| Compound | Symmetry | Case | Functional | Remark | Result | experiment |
|---|---|---|---|---|---|---|
| Y2FeCo3 | P63/mmc | (10-10) surface, 4.4 Å film | r2SCAN meta-GGA | doubtful: it includes the strain energy of another functional's geometry | E_surf 1.22 J m-2 | - |
| Mg6Si2N | Fm-3m | (111) surface, 19.5 Å film | r2SCAN meta-GGA | - | average nearest-neighbor distance ⟨dNN⟩ 2.277 Å; slab thickness between the outermost nuclei 17.23 Å; shortest interatomic distance 2.062 Å | - |
| Fe2Pd5 | P-1 | - | HSE06 hybrid DFT | doubtful: the cells may be in different spin or electronic states, so their differences needn't come from the stated change | average DOS within approximately ±0.4 eV of the Fermi level 0.367 states/eV per atom; spin polarisation in the vicinity of the Fermi level -45.65 %; largest single-site spin moment (m_max) 3.735 μB | - |
| CdZn2Te3 | Cmc21 | (100) surface, 19.7 Å film | HSEsol | - | ionization energy 5.78 eV | - |
| HgSbP | P3m1 | (11-20) surface, 5.8 Å film | GGA-PBEsol | - | E_surf 0.45 J m-2 | - |
| CoCuAl2 | Fm-3m | (110) surface, 8.2 Å film | EAM (force field) | - | E_surf 1.17 J m-2 | - |
| ordered SnTe0.75Se0.25 | Pm-3m | - | SevenNet-l3i5 (machine-learned potential) | - | frequency of the highest optical mode at Γ in the computed cell 74.73 1/cm | - |
| Y2FeIr4P3 | C222 | - | r2SCAN meta-GGA | - | average DOS within approximately ±0.4 eV of the Fermi level 0.281 states/eV per atom; spin polarisation in the vicinity of the Fermi level -0.12 %; largest single-site spin moment (m_max) 2.776 μB | - |
| (110) Hf3Zr2C2N3 surface | I4mm | 6.8 Å slab | SOGGA | - | E_vac − EF 2.72 eV | - |
| La2Pd3InSn4 | P-4m2 | neutral In-on-Sn antisite defect (site 1 of 3), simulation box of 30 atoms | BEEF-vdW | - | average DOS within approximately ±0.4 eV of the Fermi level 0.427 states/eV per atom | - |
| AgCu4In | F-43m | neutral In vacancy, 24-atom cell, from the pure elements | HSE06 hybrid DFT | doubtful: it includes the strain energy of another functional's geometry | defect formation enthalpy ΔHf 1.68 eV | - |
| CuSeO4 | C2/c | - | PBEsol+U | - | largest single-site spin moment (m_max) 0.659 μB | CuSeO4 (Pnma): ordered moment 0.9 μB (for Cu, give or take 0.1, at 7.2 K, by neutron diffraction, on a powder) |
| (100) ordered Ga0.2Al0.8As0.8Sb0.2 surface | I-4m2 | 6.1 Å slab | r2SCAN+rVV10 | - | EA 4.97 eV | - |
| γ-MnP4 | - | Sn-for-P substitution (site 8 of 8), 1 out of 32 | r2SCAN meta-GGA | doubtful | lattice constant a 5.137 Å; unit-cell parameter b 10.57 Å; lattice constant c 10.99 Å; mean dopant-site bond length (CN = 4) 2.436 Å; relative change in mean atomic volume 2.621 % | - |
| ordered Mg1.5Cd0.5Pt3Si | R3m | - | SevenNet-0 (machine-learned potential) | - | bulk modulus K 142 GPa | - |
| Pt4Pd3Al | C2/m | Cd-for-Al substitution, 1 out of 4 | HSE06 hybrid DFT | - | energy of substitution 2.34 eV | - |